Calculations on CoAg₂NiAl₄ (I4mm) with r²SCAN+rVV10 yield a N(E) within ~0.2 eV of EF of 0.318 states/eV per atom.
With SCAN, we obtain for YTe (P-6m2) (on the lattice of ZrTe) a N(E) within ~0.2 eV of EF of 1.169 states/eV per atom and a mean carrier speed at the Fermi energy of 3.005 10⁵ m/s.
Calculations on ScNbNi₂ (Pm) with RPBE yield a N(E) within ~0.2 eV of EF of 0.771 states/eV per atom and a mean carrier speed at the Fermi energy of 1.956 10⁵ m/s.
Calculations on In₂GaTe₂Se (Immm) (+3% uniaxial strain along [010]) with r2SCAN yield a N(E) within ~0.2 eV of EF of 0.340 states/eV per atom, an E_strained − E_unstrained of 4.203 meV atom⁻¹ and a uniaxial stress (tension positive) of 1.569 GPa.
With TPSS, we obtain for BC8 tin a N(E) within ~0.2 eV of EF of 0.302 states/eV per atom.
With SCAN, we obtain for PtGeSeTe (P4/mmm) a N(E) within ~0.2 eV of EF of 0.358 states/eV per atom and a mean carrier speed at the Fermi energy of 10.64 10⁵ m/s.
Calculations on FeCoB (Ima2) with PBE yield a N(E) within ~0.2 eV of EF of 0.671 states/eV per atom, a spin polarization near the Fermi level of -22.09 % and a largest local magnetic moment (spin contribution) of 2.120 μB.
With r²SCAN+rVV10, we obtain for Sr₂TiNbO₆ (I4/m) (-3% biaxial strain in the (001) plane) a N(E) within ~0.2 eV of EF of 0.217 states/eV per atom.
Calculations on HfTiCN (R3m) with PBE yield a N(E) within ~0.2 eV of EF of 0.306 states/eV per atom and a mean carrier speed at the Fermi energy of 6.426 10⁵ m/s.
With LDA, we obtain for TaMoS₄ (P-6m2) (-1.2% biaxial strain in the (0001) plane) a N(E) within ~0.2 eV of EF of 0.391 states/eV per atom.
With PBEsol, we obtain for tetragonal dimolybdenum boride (I4/mcm) (-1% biaxial strain in the (001) plane) a N(E) within ~0.2 eV of EF of 0.677 states/eV per atom, an E_strained − E_unstrained of 4.153 meV atom⁻¹ and a mean biaxial stress (tension positive) of -5.283 GPa.
With PBE, we obtain for SbO2 (P42/mnm) a N(E) within ~0.2 eV of EF of 0.334 states/eV per atom and a relative total energy (C2/c phase taken as zero) of 119.7 meV atom⁻¹.
Calculations on NbTiO4 (I-4m2) with LDA (remark: doubtful: the smearing may have much effect on the result) yield a N(E) within ~0.2 eV of EF of 0.747 states/eV per atom, a spin polarization near the Fermi level of 16.35 % and a largest local magnetic moment (spin contribution) of 0.108 μB.
Calculations on rock-salt ZrN (Fm-3m) (at 10 GPa) with PBE yield a N(E) within ~0.2 eV of EF of 0.328 states/eV per atom, a mean carrier speed at the Fermi energy of 10.28 10⁵ m/s, a GH of 167.4 GPa, an isotropic Young's modulus in the Voigt–Reuss–Hill (VRH) scheme of 421.8 GPa, an elastic constant C11 of 631.2 GPa and an elastic constant C12 of 123.5 GPa. When ZrN (Fm-3m) at ambient pressure is measured, the C11 is 471 GPa (295 K, neutron scattering). When ZrN (fcc, Fm-3m) at ambient pressure is measured, the Young's modulus is 510 GPa. When ZrN (rock salt, Fm-3m) at ambient pressure is measured, the shear modulus is 153 GPa (average shear modulus) and the C12 is 88 GPa.
Calculations on ordered Zr₀.₅Hf₀.₅N (Pmmn) (-1.5% uniaxial strain along [010]) with PBE yield a N(E) within ~0.2 eV of EF of 0.259 states/eV per atom, an E_strained − E_unstrained of 4.264 meV atom⁻¹ and a uniaxial stress (tension positive) of -7.552 GPa.
With PBE+D3, we obtain for KInCu₂O₄ (Amm2) a N(E) within ~0.2 eV of EF of 0.321 states/eV per atom.